First-principles data

orthorhombic GeSi2N4 [Imma, No. 74], neutral Ge vacancy, relative to the pure elements, supercell of 28 atoms
functional: SevenNet-l3i5 (machine-learned potential)
E_form: 7.00 eV

HfTi2N3 [P-3m1], (10-10) surface, 7.9 Å film
functional: AM05
electronic density of states near the Fermi level (within about 0.2 eV): 0.497 states/eV per atom

ScBi2FeO6 [R3]
functional: DFT-PBE
remark: not the ground state
largest atomic spin magnetic moment: 3.950 Bohr magnetons

L12 TaCo3, (111) surface plane, t_film = 10.5 Å
functional: PET-MAD-S 1.6 (machine-learned potential)
specific surface energy: 3.08 J/m2

hexagonal lanthanum oxysulphide, (11-20) surface plane, t_film = 4.1 Å
functional: DFT-PBE
electron affinity (EA): 1.80 eV

rhombohedral MgHfP2 [R-3m, No. 166]
functional: DFT (LDA)
electronic density of states near the Fermi level (within about 0.4 eV): 0.196 states/eV per atom

CoF2 [P42/mnm], (100) surface, 11.5 Å film
functional: PBE+U
remark: doubtful: it includes the strain energy of another functional's geometry
specific surface energy: 0.60 J/m2

cubic LiLa3Ag4 [Im-3m, No. 229]
functional: DFT-PBEsol
ΔH_f: -0.15 eV per atom

orthorhombic lead zirconate titanate 50/50 [Pmm2, No. 25], neutral Pb vacancy, relative to the pure elements, supercell of 30 atoms
functional: DFT (r2SCAN)
remark: doubtful: it includes the strain energy of another functional's geometry
E_form: 4.17 eV

Sn2Si7Ge [Cm]
functional: DFT (LDA)
electron effective mass: 0.27 m_0

zinc-blende aluminium phosphide [F-43m, No. 216], (110) surface plane, t_film = 5.8 Å
functional: WC
calculated VBM–CBM gap: 0.32 eV
observed: bulk AlP (F-43m): band gap 2.5 eV (4 K, excitonic edge of the indirect gap)

tetragonal YSc2N3 [P4/mmm, No. 123], neutral N vacancy (next to 4 Sc and 2 Y), relative to the pure elements, supercell of 48 atoms
functional: SevenNet-l3i5 (machine-learned potential)
E_form: 3.04 eV

monoclinic Al4AsPSb2 [Cm, No. 8]
functional: MACE-MPA-0 (machine-learned potential)
ΔH_f: -0.32 eV per atom

TiFe [Pm-3m], (110) surface, 16.5 Å film
functional: r²SCAN+rVV10
work function Φ: 4.61 eV

elemental silicon-I, (111) surface plane, film thickness: 15.7 Å, termination: H
functional: HSE06@PBE
calculated VBM–CBM gap: 1.48 eV
observed: bulk Si (diamond cubic, Fd-3m): band gap 1.1 eV

rock-salt sodium hydride
functional: DFT-PBEsol
isotropic aggregate V_P: 5.949 km s⁻¹
polycrystalline transverse sound velocity: 3.751 km s⁻¹
elastic-constant Debye temperature T_D: 513.1 K